Calculated properties

HoIr2 (Fd-3m) by r2SCANh → volume 17.5 Å³ per atom; vs observed: volume 17.60 Å³/atom (diffraction)